We ran r2SCAN+D3 on MgO (Fm-3m) (remark: without LO-TO splitting) and found that its highest-frequency Γ mode without LO–TO splitting is 413 cm⁻¹. Measurements on it find a highest zone-centre phonon of 396.5 cm⁻¹ (rocksalt, single crystal, 295 K, infrared reflectance).

When zircon-type yttrium vanadate (r²SCAN-relaxed geometry) is calculated with PBE0, the calculated E<sub>g</sub> (direct) is 5.26 eV. In experiments on it, the band gap is 3.8 eV (zircon, single crystal, optical absorption and reflectance).

When monoclinic lithium azide (No. 12) is calculated with BLYP, the mean atomic volume is 12 Å³ per atom.

When argyrodite Ag<sub>8</sub>GeS<sub>6</sub> is calculated with PBE+D3, the mean atomic volume is 19 Å³ per atom. As measured, it has a volume of 19.99 Å³/atom (diffraction).